According to GAM, ZrTiTa2Ge2 (I4mm) has an electronic density of states near the Fermi level (within about 0.4 eV) of 0.539 states/eV per atom. According to LDA, LaPd<sub>5</sub>Sn<sub>2</sub> (I4/mmm) has an electronic density of states near the Fermi level (within about 0.4 eV) of 0.346 states/eV per atom. At the r2SCAN+SOC level, SrAgGe<sub>3</sub> (Fmm2) shows an electronic density of states near the Fermi level (within about 0.4 eV) of 0.261 states/eV per atom. At the HISS level, CoPt (Pmma) (remark: not the ground state) shows an electronic density of states near the Fermi level (within about 0.4 eV) of 0.289 states/eV per atom and a maximum local spin moment of 2.551 μ_B. When CoPt (P4/mmm) is measured, the ordered moment is 1.7 μB (powder, for Co, neutron diffraction). According to LDA, NbCo<sub>2</sub>Ga (I4/mmm) has an electronic density of states near the Fermi level (within about 0.4 eV) of 0.724 states/eV per atom, a spin polarisation of the electronic states near the Fermi level of -5.29 % and a maximum local spin moment of 0.889 μ_B. At the r2SCAN-L level, Ca<sub>2</sub>PtGaO<sub>6</sub> (R-3) shows an electronic density of states near the Fermi level (within about 0.4 eV) of 0.485 states/eV per atom. According to GGA-PBEsol, Sr2CaIn3Bi6 (C2/m) (+4.5% shear strain between [001] and [010]) has an electronic density of states near the Fermi level (within about 0.4 eV) of 0.462 states/eV per atom, a strain energy E<sub>s</sub> of 3.029 meV per atom and a shear stress τ of 0.666 GPa. According to AM05, SnPbGe3Si3 (Pm) has an electronic density of states near the Fermi level (within about 0.4 eV) of 0.102 states/eV per atom and an excess enthalpy over a mechanical mixture of Pm Sn<sub>2</sub>Ge<sub>3</sub>Si<sub>3</sub> and Pm Pb<sub>2</sub>Ge<sub>3</sub>Si<sub>3</sub> of -1.984 meV per atom. According to r²SCAN, ordered LaSn<sub>0.5</sub>Si<sub>1.5</sub>Sb (Fmmm) has an electronic density of states near the Fermi level (within about 0.4 eV) of 0.572 states/eV per atom and a highest Γ-point phonon frequency of the simulation cell of 196.2 cm-1. According to PBEsol+SOC, TaNb<sub>2</sub>Si<sub>3</sub>C<sub>6</sub> (P3m1) has an electronic density of states near the Fermi level (within about 0.4 eV) of 0.323 states/eV per atom. At the GGA-PBEsol level, Ga<sub>6</sub>N<sub>2</sub>SbAs<sub>3</sub> (P1) shows an electronic density of states near the Fermi level (within about 0.4 eV) of 0.082 states/eV per atom, a Hill shear modulus of 46.73 GPa, a Young's modulus E in the Hill approximation of 118.1 GPa, a highest Γ-point phonon frequency of the simulation cell of 580.7 cm-1, an excess enthalpy over a mechanical mixture of Imm2 Ga<sub>3</sub>NAs<sub>2</sub> and Imm2 Ga<sub>3</sub>NSb<sub>2</sub> of 16.03 meV per atom and a Poisson's ratio (Hill) of 0.264. At the r²SCAN level, Co3Ni (P-6m2) shows an electronic density of states near the Fermi level (within about 0.4 eV) of 0.798 states/eV per atom, a spin polarisation of the electronic states near the Fermi level of -66.90 % and a maximum local spin moment of 1.885 μ_B. At the r²SCAN level, Zr2HfNbSe8 (C2/m) (+1% biaxial strain in the (100) plane) shows an electronic density of states near the Fermi level (within about 0.4 eV) of 0.345 states/eV per atom. According to vdW-DF2, Nb<sub>3</sub>CuAu<sub>2</sub>Zn<sub>6</sub> (Cmmm) (uniaxial strain ∥ [010]: -3.6%, transverse dimensions constant) has an electronic density of states near the Fermi level (within about 0.4 eV) of 0.457 states/eV per atom and a σ<sub>uniaxial</sub> (tensile > 0) of -4.975 GPa. At the HSE level, HfScAu<sub>8</sub>Zn<sub>2</sub> (P-1) (under 3 GPa) shows an electronic density of states near the Fermi level (within about 0.4 eV) of 0.278 states/eV per atom. According to LDA, Ca8SnGeP2 (I4/mmm) (at 3 GPa) has an electronic density of states near the Fermi level (within about 0.4 eV) of 0.378 states/eV per atom. According to LDA, δ-YH<sub>2</sub> (Fm-3m) has an electronic density of states near the Fermi level (within about 0.4 eV) of 0.225 states/eV per atom. According to r2SCAN+D3(BJ), ordered Ta<sub>0.75</sub>Nb<sub>0.25</sub>Se<sub>2</sub> (R-3m) has an electronic density of states near the Fermi level (within about 0.4 eV) of 0.487 states/eV per atom. According to WC, Hf<sub>4</sub>Ga<sub>3</sub>Si<sub>5</sub> (Cm) has an electronic density of states near the Fermi level (within about 0.4 eV) of 0.330 states/eV per atom. According to HSE, A15 Zr<sub>3</sub>Sn has an electronic density of states near the Fermi level (within about 0.4 eV) of 1.057 states/eV per atom and a highest Γ-point phonon frequency of the simulation cell of 244.2 cm-1. According to vdW-DF-cx, ordered Ti<sub>4</sub>FeZn<sub>0.5</sub>Cd<sub>0.5</sub> (I4/mmm) ([001] axis strained uniaxially by +1.5%) has an electronic density of states near the Fermi level (within about 0.4 eV) of 0.840 states/eV per atom. At the r²SCAN level, Sn<sub>2</sub>Ge<sub>3</sub>Se<sub>6</sub> (C2) shows an electronic density of states near the Fermi level (within about 0.4 eV) of 0.301 states/eV per atom, a highest Γ-point phonon frequency of the simulation cell of 195.3 cm-1 and an excess enthalpy over a mechanical mixture of C2/m Sn<sub>5</sub>Se<sub>6</sub> and C2/m Ge<sub>5</sub>Se<sub>6</sub> of -4.651 meV per atom. According to r²SCAN, Mn<sub>2</sub>C (Pnnm) has an electronic density of states near the Fermi level (within about 0.4 eV) of 0.434 states/eV per atom, a spin polarisation of the electronic states near the Fermi level of -16.89 %, a highest Γ-point phonon frequency of the simulation cell of 676.1 cm-1 and a maximum local spin moment of 2.684 μ_B. At the SOGGA level, CoCu (P63/mmc) shows an electronic density of states near the Fermi level (within about 0.4 eV) of 1.029 states/eV per atom, a spin polarisation of the electronic states near the Fermi level of -64.06 % and a maximum local spin moment of 1.558 μ_B.